BaP3 [#12], H_i center by a hydrogen-like model (on r2SCAN+rVV10's band mass) => donor transition level below the conduction band minimum 0.03 eV, deepest defect level measured from the nearest band edge 0.03 eV
Ca5Si3 [#140] by DFT (r2SCAN) => density ρ 2.19 g/cm3, formation energy with respect to competing phases -4 meV atom⁻¹, cohesive energy (E_coh) 3.62 eV per atom, total DOS at the Fermi energy 0.25 per eV per atom; vs measured: density = 2.22 g/cm³ (Cr5B3 type, single crystal, X-ray density)
20 µm thick 3C-GaN layer doped at 2 × 10¹⁵ cm⁻³ by PBE electron-phonon scattering with PBE bands corrected to HSE06, in an energy-diffusion equation => drift velocity of electrons at the breakdown electric field 1.19 10⁷ cm/s
demicheleite-(Br) (BiSBr), (201)-oriented surface by r2SCAN+rVV10 => surface energy per unit area 0.3 J/m²
PdS6Br2 [#14] by vdW-DF-cx => calculated smallest valence-to-conduction band separation at the same k-point 1.66 eV
UNiC2 [#129] by DFT (r2SCAN) => average volume per atom 11 Å³ per atom
Ca in a 400 nm thick Ga14In22N36 layer doped to 1 × 10¹⁷ cm⁻³ by VASP (PBE) => energy of the defect level above the VB edge 0.1232 eV, log10 of the trap-assisted (SRH) recombination lifetime -3.01 s, open-circuit voltage 1.14 V, η 20.7 %
Cu2O:Na,In ([Na] = 10^18.5 cm⁻³, [In] = 10^18.5 cm⁻³) grown at 900 °C with anion share 1 by VASP (PBEsol with hybrid band edges) => acceptor ionisation energy 0.145 eV, compensating charge density (log10 of the value in cm⁻³) 19.36
ScNiB4 [#65] by DFT (r2SCAN) => total magnetic moment per atom 0.0 μB/atom
Sc2Hf9N12 [#166] by DFT (r2SCAN) => enthalpy of formation -1.9 eV per atom
HgBe15S16 [#217] by DFT (r2SCAN) => average volume per atom 15 Å³ per atom
Nb (211) by DFT (PBE) => work function 3.8 eV; vs measured: work function = 4.45 eV ((211) face)
niobium-doped WS2 with a dopant concentration of 10^20.3 cm⁻³, grown at 700 °C and anion share 0.7 by our DFT code (r2SCAN) => log₁₀ of the valence-band hole concentration in cm⁻³ 20.30, dopant chemical potential relative to saturation -0.117 eV
RhSbS [#198] by r2SCAN+rVV10 => calculated E_gap 1.1 eV
YOF [#164] by DFT (r2SCAN) => enthalpy of formation -4.2 eV per atom; vs measured: YOF (R-3m): formation enthalpy = -1235 kJ/mol (powder, 298 K, oxide melt drop solution calorimetry)
zinc-blende GaAs [F-43m], (110) surface by r2SCAN+rVV10 => VBM depth below vacuum 5.2 eV; vs measured: ionisation energy = 5.47 eV ((110) face)